DFT results

With SevenNet-0 (machine-learned potential), we obtain for Zn2CdSnO4 [Imm2, #44] a lowest zone-centre optic mode frequency (negative when imaginary) of -90.12 cm^-1.
With r2SCAN, we obtain for MgGa2Te4 [Fmm2, #42] a unit-cell parameter a of 8.469 angstrom, a length of lattice vector b of 8.476 angstrom, a c-axis length of 12.61 angstrom, a calculated density of 4.947 g/cc and a ⟨d_NN⟩ of 2.674 angstrom.
Calculations on Al2B4PAs5 [Cm] with HSE06 yield a calculated E_g of 1.2 eV.
With optB88-vdW, we obtain for BaAg2MnS4 [I222, #23] a net magnetic moment μ of 0.4 Bohr magnetons per atom.
Calculations on Ru6Ge2Si [P-62m] with PET-OMat-S (machine-learned potential) (remark: without LO-TO splitting) yield a maximum zone-center phonon frequency (no LO-TO splitting) of 333 cm^-1.
Calculations on Cd3BeS2Te2 [Pmm2, #25] with r2SCAN yield a formation enthalpy of -0.6 eV per atom.
With PBEsol, we obtain for BaMgZnGa2 [F222, #22] a N(E) within ~0.4 eV of E_F of 0.459 states/eV per atom.
Calculations on Rb4NaH5 [R-3m, #166] with HSE06 yield a cell volume per atom of 24 Å³/atom.
Calculations on MnCo3 [P6_3/mmc, #194] (-1% (0001) biaxial strain) with r2SCAN-L yield a net magnetic moment μ of 0.7 Bohr magnetons per atom. As measured, unstrained Co0.75Mn0.25 (alloy, Fm-3m) has a saturation moment per atom of 0.5 μB (magnetisation).
With PBEsol, we obtain for Ga3Al2N2Sb3 [I-4m2] (remark: without LO-TO splitting) a maximum zone-center phonon frequency (no LO-TO splitting) of 513 cm^-1.
With r2SCAN, we obtain for Co5WSi4 [P4/mmm] a net magnetic moment μ of 0.4 Bohr magnetons per atom.
Calculations on a freestanding sheet of ZnCl2 (under an in-plane biaxial strain of +0.75%) with HSEsol yield a conduction band minimum below the vacuum level of 2.7 eV.
With r2SCAN, we obtain for MnAu2 [I4/mmm, #139] a net magnetic moment μ of 1.4 Bohr magnetons per atom. When it is measured, the saturation moment per atom is 1.13 μB (tetragonal, in a saturating field, field-induced ferromagnetic state, fields up to 300 kOe, pulsed-field magnetization).
Calculations on SbP [C2/m, #12] with r2SCAN yield a smallest first-neighbour distance of phosphorus of 2.203 angstrom and a distance from P to its farthest first-shell neighbor of 2.203 angstrom.
With MACE-MPA-0 (machine-learned potential), we obtain for Ta2Nb3Pd [Cmmm] an arithmetic mean of the Voigt and Reuss shear moduli of 49.26 GPa, an E_Hill of 136.0 GPa, a Poisson's ratio (Voigt–Reuss–Hill average) of 0.380, a longitudinal wave velocity of the polycrystalline aggregate of 4.676 km/s, a transverse elastic wave velocity in the polycrystal of 2.056 km/s and a θ_D from elastic constants of 264.9 K.
Calculations on Nb4O5 [P4_2/nmc, #137] (-2.4% (110) biaxial strain) with r2SCAN yield a N(E) within ~0.4 eV of E_F of 0.259 states/eV per atom, a strain energy per atom of 20.70 meV per atom and a mean in-plane stress σ_∥ (positive = tensile) of -11.68 GPa.
With PET-OMat-S (machine-learned potential), we obtain for β-brass (CuZn) [Pm-3m] (remark: without LO-TO splitting) a maximum zone-center phonon frequency (no LO-TO splitting) of 195 cm^-1.
With PBEsol, we obtain for Ta2NbIr3In3 [Amm2, #38] a formation enthalpy of -0.3 eV per atom.
With LDA, we obtain for cubic WO3 (under 20 GPa) (remark: doubtful) a reciprocal of the direction-averaged inverse hole effective mass of 1.577 m₀.
With HSE06, we obtain for Pt5GeP [P4/mmm, #123] a calculated E_g of 0.0 eV.
With r2SCAN, we obtain for SiGe3N4O2 [P1] (+3% biaxial strain in the (001) plane) a calculated E_g of 3.4 eV.
Calculations on URhAl [P-62m, #189] (uniaxially strained by +2.25% along [0001]) with HISS yield a calculated E_g of 0.0 eV. As measured, unstrained URhAl (P-62m) has a band gap of 0 eV (a metal, no gap).
Calculations on NbAu2 [P6/mmm] with PBEsol+DMFT yield a largest paramagnetic-state d-shell local moment at long times of 0.090 Bohr magnetons, a largest instantaneous d-shell moment m_inst of 1.771 Bohr magnetons and a quasiparticle mass enhancement factor m*/m_b of 1.118.
Calculations on In6AlAs2P5 [Cm, #8] with PBEsol yield a calculated E_g of 0.6 eV.
Calculations on CrBi4Te7 [C2/m, #12] (+0.8% (010) biaxial strain) with PBEsol yield a cell volume per atom of 32 Å³/atom.
With HSE06, we obtain for CoPt2Zn [P4mm, #99] (constrained to the CoNi2Zn lattice) a calculated E_g of 0.0 eV.
Calculations on YCoC [P42/mmc] with PBEsol yield a cell volume per atom of 15 Å³/atom.
Calculations on Ba2ZnS3 [Pnma, #62] (+1.6% (001) biaxial strain) with HSE06 yield a calculated lowest direct band-gap energy E_dir of 2.910 eV, a reciprocal of the direction-averaged inverse hole effective mass of 0.783 m₀, a strain energy per atom of 3.424 meV per atom and a mean in-plane stress σ_∥ (positive = tensile) of 1.242 GPa. In experiments on unstrained Ba2ZnS3 (Pnma), the band gap is 3.18 eV (powder, optical absorption spectrum).
Calculations on Hf2CN4 [P-3m1, #164] (+2% (0001) biaxial strain) with HSE06 yield a unit-cell parameter a of 3.591 angstrom, a c-axis length of 7.919 angstrom, a calculated density of 7.979 g/cc, a ⟨d_NN⟩ of 1.735 angstrom, a smallest first-neighbour distance of hafnium of 2.119 angstrom and a distance from Hf to its farthest first-shell neighbor of 2.128 angstrom.
With WC, we obtain for Rb3TcO4 [I-42m, #121] (uniaxially strained by -1% along [100]) (remark: doubtful) a reciprocal of the direction-averaged inverse hole effective mass of 6.155 m₀.
With PBEsol+D3, we obtain for Cu2CdSiS2Se2 [C2] an average electron effective mass of 0.12 m₀.
Calculations on PtP [R-3m, #166] (-3% (0001) biaxial strain) with LDA yield a N(E) within ~0.2 eV of E_F of 0.501 states/eV per atom and a mean carrier speed at the Fermi energy of 6.224 10⁵ m/s.